Computed values

Crystal	Symmetry	System	Theory	Remark	Result	observed
LiO (lithium oxide)	P-6m2, hexagonal	-	SG4	-	average volume per atom 8.2 Å3/atom	LiO (P63/mmc): volume 8.37 Å³/atom (diffraction)
Ir2CuPtAl4 intermetallic	C222, orthorhombic	-	HISS	-	computed bandgap energy 0.00 eV	-
Mg2O4Si	Cmc2_1, orthorhombic	(001)-plane biaxial strain: +2.4%	r²SCAN	-	lowest q = 0 optical phonon frequency ν_opt (minus sign if imaginary) 88.07 1/cm; mean high-frequency relative permittivity 3.115; n∞ (orientational average) 1.765	unstrained Mg2O4Si (olivine): refractive index 1.651 (at 589 nm, mean index)
Nb2Os3Sn2 intermetallic	R3m, rhombohedral	-	MACE-MPA-0 (machine-learned potential)	-	formation energy -0.01 eV atom⁻¹	-
MnCr3Al2B4 (manganese chromium aluminum boride)	Cm, monoclinic	-	PBEsol	-	formation energy -0.52 eV atom⁻¹	-
B2Ga2P3Sb	R3m, rhombohedral	-	LDA	-	electron effective mass m* 0.35 m_0	-
H5NI2	Imm2	-	rVV10	without LO-TO splitting	top zone-centre optical mode 3116 1/cm	-
Hf2SnSb3 (hafnium tin antimonide)	P-4m2, tetragonal	(100)-plane biaxial strain: +2.25%	PET-OMAD-S (machine-learned potential)	-	E_strain 9.888 meV per atom; half-trace of the in-plane stress tensor (compression negative) 2.939 GPa	-
MgCd2HgTe4	Pm	at 2 GPa	r²SCAN	-	lowest q = 0 optical phonon frequency ν_opt (minus sign if imaginary) 16.98 1/cm	-
L12 CrPd3	-	-	MVS	not the ground state	net magnetic moment μ 0.84 Bohr magnetons per atom	-
Ge2PbSi8Sn	P1, triclinic	(010)-plane biaxial strain: -1.2%	MN15	-	computed bandgap energy 1.78 eV	-
KAgHfF6 (potassium silver hafnium fluoride)	P312, trigonal	-	r²SCAN	-	mean high-frequency relative permittivity 2.051; n∞ (orientational average) 1.432; double refraction (ne − no) -0.066	-
Ti2AgAl3 intermetallic	P3m1, trigonal	-	r²SCAN	-	bulk resistivity at room temperature 51.6 micro-ohm cm	-
ordered K0.5Na0.5MgAs	P4mm, tetragonal	-	PBE0	-	computed bandgap energy 2.27 eV	-
Rb2Pt3Se4 (rubidium platinum selenide)	Fmmm, orthorhombic	-	vdW-DF-cx	-	harmonic average of the effective mass of holes over crystal directions 0.618 m_0	-
MgO (magnesium oxide)	R3m, rhombohedral	-	r²SCAN	-	average volume per atom 11.9 Å3/atom	MgO (Fm-3m): volume 9.34 Å³/atom (diffraction)